Calculations on Rb2In3Re5O20 (C2) with DFT (r2SCAN) yield a bulk modulus B of 20 GPa. Calculations on Li2MoO4 (Fd-3m) with r2SCAN+U yield a bulk modulus B of 73 GPa. Calculations on Be₄ON₂ (Fd3̄m) with r2SCAN+rVV10 yield a bulk modulus B of 209 GPa. Calculations on YNiGa2 (Cmcm) with DFT (r2SCAN) yield a bulk modulus B of 100 GPa. With r2SCAN+rVV10, we obtain for Sr₂BeSi (P6₃/mmc) a bulk modulus B of 31 GPa. Calculations on Tm4Rh7Ge6 (Im-3m) with DFT (r2SCAN) yield a bulk modulus B of 154 GPa. With DFT (PBEsol), we obtain for Pd₁₃Be₁₁Zn₂ (Cmmm) a bulk modulus B of 184 GPa. With DFT (r2SCAN), we obtain for Ba₄CuNiTi₂O₁₂ (Cm) a bulk modulus B of 114 GPa. Calculations on Rb2BaO2 (R-3m) with r2SCAN+rVV10 yield a bulk modulus B of 17 GPa. With r2SCAN+rVV10, we obtain for TaNbSi₄ (F222) a bulk modulus B of 177 GPa. Calculations on VW₃C₄ (P6₃mc) with DFT (PBEsol) yield a bulk modulus B of 381 GPa. With DFT (r2SCAN), we obtain for SrZr₂N₃ (P6₃mc) a bulk modulus B of 186 GPa. Experiment gives VO2 (P21/c) a bulk modulus of 213 GPa (monoclinic M1, 300 K, high-pressure powder XRD). Calculations on vanadium dioxide(M) with r2SCAN+U yield a bulk modulus B of 197 GPa. With DFT (r2SCAN), we obtain for Ra2GeO4 (Pnma) a bulk modulus B of 67 GPa. Calculations on Na₂RhF₆ (P3̄1m) with DFT (r2SCAN) yield a bulk modulus B of 49 GPa. Calculations on AcSnGe (Cmmm) with DFT (r2SCAN) yield a bulk modulus B of 59 GPa. Calculations on MnGeO₄ (P4₂/m) with DFT (r2SCAN) yield a bulk modulus B of 147 GPa. Calculations on Dy3Al5O12 (Ia-3d) with DFT (r2SCAN) yield a bulk modulus B of 192 GPa. Calculations on Ru₂B (P6̄m2) with DFT (r2SCAN) yield a bulk modulus B of 321 GPa. As measured, MoS2 (R3m) has a bulk modulus of 49 GPa (3-layer polytype, powder, 300 K, synchrotron X-ray diffraction). With r2SCAN+D4, we obtain for 3R-molybdenum disulphide (R3m) a bulk modulus B of 55 GPa. Calculations on Co2Pt3 (R-3m) with DFT (r2SCAN) yield a bulk modulus B of 232 GPa. With r2SCAN+U+rVV10, we obtain for Cu₅O₅N (P1̄) a bulk modulus B of 67 GPa. With DFT (r2SCAN), we obtain for Sr₁₅SnW₈O₄₀ (P1) a bulk modulus B of 81 GPa. Calculations on AgTe (P-3m1) with r2SCAN+D4 yield a bulk modulus B of 27 GPa.